| formula | space group | observed | functional | calculated band gap [eV] |
|---|---|---|---|---|
| hexagonal CsSc(SeO3)2 | P6_3mc | CsSc(SeO3)2 (Pnma): optical gap 5.2 eV (298 K, UV-vis diffuse reflectance) | DFT-HSE06 | 5.79 |
| rhombohedral ordered Ba0.5Sr0.5O | R-3m | - | DFT-HSE06 | 3.98 |
| monoclinic ordered Mg0.0625Hg0.5Cd0.4375O | C2/m | - | DFT-HSE06 | 2.12 |
| Sc6WO12 | R-3 | - | an optimally tuned hybrid with spin-orbit coupling | 5.35 |
| 4H-ZnS | - | band gap 3.85 eV (4H) | DFT-HSE06 | 3.46 |
| rhombohedral ZnPtF6 | R-3 | - | DFT-HSE06 | 4.36 |
| orthorhombic Al16Ti7OsO40 | Fmm2 | - | DFT-HSE06 | 2.07 |
| orthorhombic Cu2SiSe3 | Imm2 | - | DFT-r2SCAN | 0.00 |
| tetragonal PbTe2 | I4/mcm | - | HSE06 with spin-orbit coupling | 0.00 |
| rock-salt LaS | Fm-3m | band gap 0 eV (a metal, no gap) | DFT-PBEsol | 0.00 |
| SrAg2In5 | Immm | - | DFT-r2SCAN | 0.00 |
| rhombohedral ordered Mg0.5Hg0.5Se0.5S0.5 | R3m | - | DFT-HSE06 | 1.24 |